We ran r2SCAN on AlNdO3 perovskite (space group R-3c, rhombohedral) and found that its compression modulus is 207 GPa.
We ran r2SCAN on the strontium tantalum oxide Sr4Ta25O40 (space group P2/m, monoclinic) and found that its formation enthalpy is -2.71 eV/atom.
When the cadmium beryllium telluride Cd2BeTe3 (space group Cc, monoclinic) is calculated with r2SCAN+rVV10, the net magnetization is 0.00 μ_B/atom.
When MnP-type NiSi (space group Pnma) is calculated with r2SCAN, for the best-conducting or the mean polarisation (remark: above a zero of ε1 at 1.29 eV that is too damped to count), the lowest plasmon energy (best-conducting or mean polarization) is 20.94 eV.
We ran r2SCAN on Ag2S4SiSr (space group I222, orthorhombic) and found that its cell volume per atom is 22.0 Å³ per atom.
When Sc2(SeO3)2(SeO4) (space group P21/c) is calculated with r2SCANh (remark: without LO-TO splitting), the maximum zone-center phonon frequency (no LO-TO splitting) is 985 cm-1.
As measured, BaNb2O6 (C2221) has a band gap of 3.77 eV (powder, diffuse reflectance). When the barium niobium oxide BaNb2O6 (space group Pmma, orthorhombic) is calculated with HSE06, the calculated E_gap is 3.31 eV.
We ran AMSET (on r2SCAN's bands) on AgBCd2O4 (space group I-42m, tetragonal) and found that its μ_e in the photodiode is 99.7 cm2/V·s and its mobility μ_p of holes in the photodiode material is 4.6 cm2/V·s.